At the DFT (PBEsol) level, the lanthanum cobalt copper antimonide La2CoCuSb4 in P-4m2, #115 (+1.5% biaxial strain parallel to (001), zero out-of-plane strain) (remark: doubtful) shows a net magnetic moment of 0.1 μB/atom.
According to PET-OMAD-S (machine-learned potential), GaSb in P4/mmm (at 1.5 GPa) has a volume of 22 Å³/atom.
At the DFT (PBEsol) level, the scandium bismuth gallium oxide ScBi2GaO6 in R-3, #148 ((0001) biaxial strain, ε = -3%) shows a lattice constant a of 5.504 Å, a lattice constant c of 13.81 Å, a density of 8.645 g/cm³, a mean distance to the nearest neighbour of 2.049 Å, a shortest distance from O to its first shell of neighbours of 1.963 Å and a longest distance from O to its first shell of neighbours of 2.057 Å.
At the PET-OMat-S (machine-learned potential) level, Ti4Pt3NiSi8 in Pm (+2% uniaxial strain along [001]) shows a volume of 15 Å³/atom.
At the DFT (PBEsol) level, ordered Ga0.5Al0.5P in P-4m2, #115 ([100] axis strained uniaxially by +3%) shows an energy relative to the unstrained cell of 6.809 meV/atom and a uniaxial stress, positive in tension of 3.634 GPa.
At the DFT (PBEsol) level, ordered RbCl0.6Br0.4 in Immm, #71 shows a mean electron effective mass of 0.39 m_e.
According to HSE06@PBE, ordered SnS1.75Se0.25 in R3m, #160 has a computed band gap of 1.7 eV.
According to DFT (PBEsol), the mercury iron aluminum selenide HgFeAl4Se8 in F-43m, #216 has a computed band gap of 0.0 eV.
At the MACE-MPA-0+D3(BJ) (machine-learned potential) level, germanium difluoride (GeF2) in Pnma, #62 shows a volume of 17 Å³/atom. In experiments on GeF2 (P212121), the volume is 16.73 Å³/atom (diffraction).
At the DFT (PBE) level, AuCuSnBi intermetallic in P3m1, #156 (remark: doubtful) shows a mean Fermi velocity of 7.782 10⁵ m/s.
According to PET-OMAD-S (machine-learned potential), Pb2Cd2SnS5 in R3m has a bulk modulus of 62 GPa.
At the DFT (PBE) level, ordered Ge1.5Si1.5N4 in Cc, #9 (+1.5% [010]/[001] shear strain) shows a computed smallest direct gap of 3.615 eV.
According to HSE06@PBE, a sheet of CaSn3O4 has a computed band gap of 2.7 eV.
At the PBE+D3(BJ) level, ordered AlSe0.5S0.5 in R3m, #160 shows a hole mass (harmonic mean over directions) of 0.509 m_e.
According to DFT (PBE), the indium aluminum nitride InAl2N3 in Cm, #8 ((100) biaxial strain, ε = +0.8%) has an energy relative to the unstrained cell of 1.401 meV/atom and a mean in-plane stress, positive in tension of 2.383 GPa.
According to DFT (PBE), CsCl-type sodium bromide (remark: without LO-TO splitting) has a highest zone-center phonon frequency of 57 cm-1. When NaBr (Fm-3m) is measured, the highest zone-centre phonon is 135 cm⁻¹ (film, far-infrared transmission).
At the PBE+D3(BJ) level, the tin platinum selenide SnPtSe4 in C2/m, #12 shows a computed band gap of 0.0 eV.
At the rev-vdW-DF2 level, gallium(III) nitride (GaN) in P-6m2, #187 shows a computed band gap of 1.3 eV. Measurements on GaN (P63mc) find a band gap of 3.39 eV (300 K).
At the DFT (PBEsol) level, CoNiCu intermetallic in Cm, #8 ([010] axis strained uniaxially by -1%) shows a volume of 11 Å³/atom.
According to DFT (LDA), In7P2As5 in R3m has a volume of 27 Å³/atom.
At the DFT (PBE) level, the tin iron germanide SnFeGe in Ima2, #46 (spin-unpolarized) (remark: doubtful) shows a density of states within about 0.4 eV of the Fermi level of 1.023 states/eV per atom.
At the BLYP level, the cobalt nickel boride CoNiB2 in Amm2, #38 ((001) biaxial strain, ε = +1.5%) shows a density of states within about 0.2 eV of the Fermi level of 0.524 states/eV per atom and a mean Fermi velocity of 3.283 10⁵ m/s.
According to GW (G0W0@PBEsol), O3-NaCoO2 in R-3m has a computed smallest direct gap of 1.808 eV.
At the DFT (LDA) level, Hg2Sb2Te5 in P3m1, #156 (P3m1 ordering, 29% unlike pairs) (remark: doubtful: it includes the strain energy of another functional's geometry) shows an energy relative to the P-3m1 order with 29% unlike pairs of 27.85 meV/atom.